Compound; Symmetry; Case; Theory; Result; experiment
AgNS3; R3c, No. 161; -; GGA-PBE; "ρ 3.816 g cm⁻³; average nearest-neighbour interatomic distance 1.873 Å; a 5.767 Å; lattice parameter c 19.77 Å; d_avg (S site to first-shell neighbours) 1.692 Å"; -
wurtzite MgO; P63mc; +1.5% biaxial strain in the (11-20) plane; MACE-MPA-0 (machine-learned potential); atomic volume 12 Å³ per atom; unstrained MgO (Fm-3m): volume 9.34 Å³/atom (300 K, diffraction)
H4SnN2F2; C2/m, No. 12; under +0.75% shear between [001] and [010]; rev-vdW-DF2; theoretical minimum direct energy gap 3.076 eV; -
CdSe; -; sheet; GGA-PBEsol; formation energy -0.4 eV atom⁻¹; -
tetradymite-type Sb2SeTe2; -; +1.5% biaxial strain parallel to (0001); PET-OMat-S+D3(BJ) (machine-learned potential); "E(ε) − E(0) 0.359 meV atom⁻¹; mean biaxial stress (tension positive) 0.123 GPa"; -
MgSnS2; P4mm, No. 99; -; HSE06@PBE; theoretical band gap 1.3 eV; -
ordered Sc0.75Al0.25N; I4/mmm, No. 139; +0.5% biaxial strain parallel to (001); GGA-PBEsol; strain perpendicular to the (001) plane -0.289 %; -
LiIO3 (lithium iodate); P63, No. 173; +2% biaxial strain parallel to (0001); GGA-PBE; "lowest optical phonon frequency at Γ (imaginary shown as negative) 62.64 cm⁻¹; direction-averaged optical dielectric constant 3.463; mean long-wavelength refractive index 1.861; n_e − n_o -0.153"; "unstrained LiIO3 (P63): electronic permittivity 3.06 (along c, measured optical dielectric tensor); unstrained LiIO3 (hexagonal, P63): refractive index 1.883 (at 633 nm); unstrained LiIO3 (α, P63): size of the birefringence 0.1406 (single crystal, at 1060 nm)"